DFT results

Q: What does r2SCAN meta-GGA give for the Sc₂B₃C (010) surface in Cmcm?
A: The surface energy is 1.89 J/m².

Task: estimate the r2SCAN meta-GGA result for NiFe₈Te₈ in Cmm2.
Answer: bulk modulus 25 GPa

Q: What does HSE06 hybrid DFT give for Ag2CdSiSeS3 in Cm?
A: The calculated least direct gap is 1.99 eV, the calculated band gap with spin-orbit coupling is 1.84 eV, the density is 4.74 g/cm³ and the energy above competing phases is 25 meV/atom.

Q: What does r2SCAN+rVV10 give for MgCdZn₂Se₄ in I4̄2m?
A: The bulk modulus is 59 GPa.

Task: estimate the r2SCAN meta-GGA result for CrB2 in P63/mmc (remark: the magnetic order is undecided).
Answer: largest atomic moment 0.27 μB, magnetisation 0.00 T, size of the spin polarisation at Fermi level 0.00 % and lead of parallel spins over the best other order -3 meV per magnetic atom
As measured, CrB2 (hexagonal C32 (AlB2-type), P6/mmm) has an ordered moment of 0.5 μB (single crystal, for Cr, neutron scattering).

Task: estimate the HSEsol result for ZrAl₄C₄ in P3̄m1.
Answer: calculated least direct gap 1.21 eV, calculated band gap with spin-orbit coupling 0.32 eV, density 3.93 g/cm³ and energy above competing phases 25 meV/atom

Q: What does HSE06 (on a learned potential's structures, which DFT didn't relax again where its forces were small, with any size correction from that potential's own relaxations, and in HSE06's lattice) give for Ga₃Al₅O₁₂ in Imma (ion: Cu, by: interstitial, directions: 1)?
A: The migration barrier for interstitial Cu along the easiest path, by HSE06 is 3.77 eV.

Task: estimate the r2SCAN meta-GGA result for the Fe₅Al₆ (011) surface in Immm.
Answer: surface energy 1.92 J/m²

Q: What does r2SCAN meta-GGA give for Nb7Ir2B10 in Cmmm?
A: The density is 9.35 g/cm³, the energy above competing phases is 42 meV/atom, the cohesive energy is 7.13 eV/atom and the states at Fermi level is 0.52 per eV per atom.

Q: What does a calculation of effective masses (r2SCAN on HSE06's structure, without spin-orbit coupling) give for MgBe₃S₄ in I4̄2m?
A: The distance from the electrons' edge to the other spin's is 0.00 eV, the electrons' distance to the next band at their edge is 1.74 eV, the holes' least distance to the next band, among the states near their edge is 0.00 eV, the hole mass in the lightest direction is 0.90 mₑ, the hole mass in the heaviest direction is 0.99 mₑ and the distance from the holes' edge to the other spin's is 0.00 eV.

Task: estimate the r2SCAN+rVV10 result for NbMo₂O₆ in P4₂/mnm.
Answer: largest atomic moment 0.92 μB, magnetisation 0.00 T, size of the spin polarisation at Fermi level 0.00 % and lead of parallel spins over the best other order -78 meV per magnetic atom

Q: What does r2SCAN meta-GGA give for Sc₂Ni₄Al₃ in Cmce?
A: The energy of formation is -0.59 eV per atom.

Q: What does r2SCAN+rVV10 give for MgSnO₂(OH)₂ in Pm?
A: The calculated band gap is 3.48 eV.

Task: estimate the r2SCAN meta-GGA result for Ba₂Si₂Te in I4̄2d.
Answer: calculated band gap 1.39 eV

Task: estimate the r2SCAN meta-GGA result for the Co₃Rh₃Al₂ (111) surface in P4/mmm.
Answer: surface energy 2.39 J/m²

Task: estimate the r2SCAN+rVV10 result for Cs7Ca2H11 in C2/m.
Answer: net moment 0.00 μB per atom

Task: estimate the r2SCAN meta-GGA result for CaNi₄As₂ in P4₂/mnm.
Answer: volume 13.9 Å³ per atom

Q: What does r2SCAN meta-GGA give for the Ni₂Cu₂Zn₃Sn (0001) surface in P6₃/mmc (remark: on (0001), with the saddle 0.19 eV below the gas)?
A: The barrier to splitting gaseous H2 in r2SCAN is 0 eV.

Q: What does r2SCAN meta-GGA give for Pd₂Ag₅Au₅ in C2/m?
A: The calculated band gap is 0.00 eV.

Task: estimate the r2SCAN (on a learned potential's structures, which DFT didn't relax again where its forces were small, with any size correction from that potential's own relaxations) result for Y₃RuO₇ in C222₁ (remark: here with no correction for the supercell's size).
Answer: migration barrier for O by vacancies along the easiest path 1.03 eV

Task: estimate the HSE06 hybrid DFT result for RuIrSbTeS₂ in P2₁.
Answer: calculated band gap 1.40 eV

Q: What does r2SCANh give for La₈Ta₆WSiO₃₂ in P1?
A: The net moment is 0.00 μB per atom.

Task: estimate the r2SCANh result for MnSb2O6 in P-31m.
Answer: calculated least direct gap 2.64 eV, calculated band gap with spin-orbit coupling 2.64 eV, density 6.03 g/cm³ and energy above competing phases 30 meV/atom
When MnSb2O6 (P321) is measured, the band gap is 1.78 eV (nanostructure, photoacoustic spectroscopy).

Task: estimate the r2SCAN meta-GGA result for K₂Mo₃O₁₀ in C2/c.
Answer: bulk modulus 25 GPa

Q: What does r2SCAN meta-GGA give for the MoPt2-type VPt₂ (013) surface in Immm?
A: The work function is 4.94 eV.

Task: estimate the r2SCAN meta-GGA result for SrLa₂GaHf₅Se₃S₁₀ in C2/m.
Answer: volume 23.8 Å³ per atom

Task: estimate the r2SCAN+U result for MgNi₂O₄ in Pmma.
Answer: largest atomic moment 1.67 μB, magnetisation 0.00 T and lead of parallel spins over the best other order -75 meV per magnetic atom

Q: What does r2SCAN+rVV10 give for InSb₂Se₃S₃ in P3̄1m?
A: The net moment is 0.00 μB per atom.

Q: What does r2SCAN meta-GGA give for W₅Si₃ in P4/nmm?
A: The volume is 14.5 Å³ per atom.

Q: What does r2SCAN+rVV10 give for the HfSb₅Se₁₂ (001) surface in P1̄ (slab: large)?
A: The adsorption energy of CO by the try's functional is -0.67 eV.

Q: What does r2SCAN meta-GGA give for the InN (010) surface in Pnnm?
A: The ionization potential is 5.16 eV.

Q: What does r2SCAN meta-GGA give for Ti₄MoC₅ in R3̄m?
A: The shear modulus is 207 GPa and the Young's modulus is 499 GPa.